LiYTeSe [R3m, #160]; DFT-HSE06; calculated VBM–CBM gap: 1.82 eV
MgTa3H5 [Cm, #8], compare: mixture; DFT-PBE; volume per atom (PBE): 9.59 Å3/atom; PBE formation energy: -0.170 eV atom⁻¹
LiCoAs [P4/nmm, #129]; DFT-r2SCAN; atomic volume: 14.3 Å3/atom
Ru2VSb [Fm-3m, #225]; DFT-r2SCAN; enthalpy of formation: -0.22 eV atom⁻¹
layered perovskite Sr2MoO4 [I4/mmm, #139], j: 0.26, double counting: following, kelvin: 600; PBEsol+DMFT at 600 K with J = 0.26 eV; relative DMFT spectral weight of the magnetic ions at the poorer gap edge (taken as 0 for no gap or a gap set by a wide band): 0.0 %
Cs3SbTe4 [I-43m, #217]; r2SCAN+rVV10; density: 4.60 g/cm³; energy relative to competing phases: 37 meV atom⁻¹; cohesive energy per atom: 2.73 eV atom⁻¹
Li3PO4 [I-42m, #121]; DFT-r2SCAN; enthalpy of formation: -2.57 eV atom⁻¹; vs measured: Li3PO4 (Pmn21): formation enthalpy -2096 kJ/mol (powder, 298.15 K, evaluated thermochemical data)
KBa4Bi3O [I4/mcm, #140]; r2SCAN+rVV10; atomic volume: 37.5 Å3/atom; vs measured: volume 37.22 Å³/atom (293 K, diffraction)
Ce3S4 [I-43d]; DFT-PBE; density: 5.82 g/cm³; energy relative to competing phases: 6 meV atom⁻¹; cohesive energy per atom: 5.66 eV atom⁻¹; DOS at the Fermi level: 2.71 per eV per atom; vs measured: density 5.67 g/cm³ (x-ray), cohesive energy 987.7 kcal/mol
RbFeZnAs2 [I-4m2, #119]; r2SCAN+rVV10; density: 5.10 g/cm³; energy relative to competing phases: -23 meV atom⁻¹; cohesive energy per atom: 3.14 eV atom⁻¹
Ir2MnAl [Pm-3m, #221]; DFT-r2SCAN; net magnetization: 0.00 Bohr magnetons per atom
LiCoAlH5 [Imm2, #44], NM calculation; DFT-r2SCAN; density: 3.00 g/cm³; cohesive energy per atom: 2.87 eV atom⁻¹; DOS at the Fermi level: 0.01 per eV per atom
BiNiO3 [R3c]; r2SCAN+U; site magnetic moment (max.): 1.33 Bohr magnetons; magnitude of the spin polarisation P at the Fermi energy: 100 %; vs measured: BiNiO3 (P-1): ordered moment 1.76 μB (for Ni, 5 K, neutron powder diffraction)
LaSb3Se6 [Pmc2_1, #26]; r2SCAN+D4; atomic volume: 28.1 Å3/atom
LuHBr2 [P21/m]; r2SCAN+rVV10; calculated lowest direct bandgap: 3.89 eV
cubic double perovskite Ba2LuBiO6; r2SCAN+rVV10; enthalpy of formation: -2.75 eV atom⁻¹
TlPrTe2 [R-3m, #166]; DFT-PBE (remark: 4f levels left out); calculated lowest direct bandgap: 1.36 eV
SmZn3 [R-3m]; DFT-PBE; shear modulus G: 27.5 GPa; E: 73 GPa
Zn2SeS [P6_3mc, #186]; DFT-r2SCAN; density: 4.75 g/cm³; energy relative to competing phases: 14 meV atom⁻¹; cohesive energy per atom: 3.01 eV atom⁻¹
Na4Co5S10 [C2/m, #12]; DFT-r2SCAN; atomic volume: 16.8 Å3/atom
CsNaZrSe3 [Cmcm]; DFT-r2SCAN; B_0: 23 GPa
VFe2Be [Fm-3m, #225]; DFT-r2SCAN; atomic volume: 10.2 Å3/atom
KLaFe2O6 [P4/mmm, #123]; DFT-r2SCAN; density: 5.68 g/cm³; cohesive energy per atom: 5.28 eV atom⁻¹; DOS at the Fermi level: 0.119 per eV per atom
HfTiO4 [Cmmm]; r2SCANh; net magnetization: 0.00 Bohr magnetons per atom
NaCaSb [P-62m, #189]; DFT-HSE06; calculated lowest direct bandgap: 1.49 eV
RbSm2Ag3Se5 [Cmcm, #63]; r2SCAN+rVV10; enthalpy of formation: -1.31 eV atom⁻¹
Rb3CuC4 [R-3m]; DFT-r2SCAN; electronic contribution to the dielectric constant from r2SCAN: 2.86
Ba3FeO4 [P6_3/m, #176]; DFT-HSE06; atomic volume: 19.7 Å3/atom
Rh3AgZn4 [P4/mmm, #123]; DFT-r2SCAN; shear modulus G: 73.4 GPa; E: 193 GPa
Li7Ni4Si4 [P-43m, #215], NM calculation; DFT-r2SCAN; atomic volume: 11.8 Å3/atom
Li3Mg2TaO6 [Fddd, #70]; r2SCANh; net magnetization: 0.00 Bohr magnetons per atom
Ra2NdBiO6 [R-3m, #166]; DFT-r2SCAN (remark: the crystal is unstable); reaction energy for O2 evolution: 1.71 eV per molecule